Simulation summary

Compound & Space group & System & Method & Remark & Calculated bandgap [eV] & observed \\
\hline
WMoS2Se2 & - & 2D slab & DFT-PBE & - & 1.62 & - \\
Fe2Co2Ni & R3m & - & LDA (VWN) & - & 0.00 & - \\
ferroelectric sodium nitrite & - & +1% [010] uniaxial strain & SCAN & - & 2.86 & unstrained NaNO2 (Imm2): optical gap 3.14 eV (293.15 K, optical absorption edge) \\
IrNiSi2 & Pm & - & DFT-PBE & - & 0.00 & - \\
NbMoTe4 & P-6m2 & +3.6% biaxial strain in the (0001) plane, other dimensions held & vdW-DF-cx & - & 0.00 & - \\
cubic perovskite barium metastannate & - & -0.5% [001] uniaxial strain & DFT-r2SCAN & - & 1.58 & unstrained BaSnO3 (cubic perovskite, Pm-3m): band gap 2.95 eV (single crystal, optical transmission) \\
Mo2SSe2Te & P3m1 & (0001) biaxial strain, ε = +0.5% & DFT-r2SCAN & - & 0.44 & - \\
Ge2TeSe & - & 2D slab, +2% uniaxial strain along the shortest lattice vector, other dimensions fixed & HSE06@PBE & doubtful: the k-points may have missed a band edge, or a crossing of bands & 1.29 & - \\